DFT results

Na2ThF6 (P321) / at 1064 nm, r2SCAN carried to HSE06's gap by Miller's rule / maximum SHG coefficient d for parallel pump and harmonic polarizations at 1064 nm: 0.27 pm/V / powder SHG coefficient at 1064 nm: 0.19 pm/V / nonlinear optical figure of merit d²/n³ for phase matching at 1064 nm: 0.017 pm²/V² / effective NLO coefficient at 1064 nm for optimised phase-matching angles: 0.23 pm/V
vacancy-ordered double perovskite Rb2TiBr6 / r2SCAN / formation enthalpy: -1.7 eV per atom; vs measured: formation enthalpy -1517 kJ/mol
anti-Ruddlesden-Popper Ca4Sb2O (I4/mmm) / HSE06 / theoretical minimum direct energy gap: 1.84 eV
Na3BAs2 (R-3c) / r2SCAN+rVV10 / formation enthalpy: -0.4 eV per atom
Cs3Hg6Sn4F23 (C2/m) / r2SCAN with independent particles and HSE06's gap, at 589 nm / birefringence at 589 nm (if below the direct band gap): 0.530 / real part of the refractive index at 589 nm (provided the direct gap exceeds the photon energy): 1.84
SnO (Pmc2_1) / r2SCAN / optical permittivity ε_opt: 6.95
Li5Al6H4 (P-3m1) / r2SCAN+rVV10 / average volume per atom: 12 Å³/atom
PbThTe (P4/nmm) / r2SCAN+rVV10 / magnetization M: 0.0 μ_B/atom
Ba3AsBr3 (P2/m) / DD-RSH-CAM with spin-orbit coupling / theoretical VBM–CBM gap: 2.4 eV
FeSi-type PdGa / r2SCAN / formation enthalpy: -0.7 eV per atom; vs measured: formation enthalpy -143 kJ/mol, or -0.742 eV per atom (give or take 0.024, by high-temperature direct synthesis calorimetry)
Li2Ca2Se3 (R-3m), temperature: 300, bands: hse06, carriers: holes, doping: 19 / derived from HSE06+D3 and from r2SCAN's bands fitted to HSE06's (with spin-orbit coupling) / theoretical E_gap with SO coupling: 3.29 eV
Sr3GeO (Pnma) / HSE06 / theoretical minimum direct energy gap: 0.73 eV
delafossite AgRhO2 (R-3m) / r2SCAN / ρ: 7.91 g cm⁻³ / signed distance to the hull of all other phases (positive above): -1 meV/atom / cohesive energy per atom: 4.22 eV per atom
Mg3AuAl2 (Pmma) / PBEsol / formation enthalpy: -0.2 eV per atom
Sr2UN3F (P2_1/c), nonmagnetic calculation / r2SCAN / average volume per atom: 17 Å³/atom
GaTeI (P-3m1) / r2SCAN+D4 / minimum energy spacing between the highest and second-highest valence bands near the band edge: 0.00 eV / m_h* along the lightest direction: 1.56 mₑ / largest principal effective mass of holes: 22.71 mₑ / vertical energy spacing from the valence band edge to the next band below: 0.00 eV / mean conduction-band effective mass parallel to the layers: 0.23 mₑ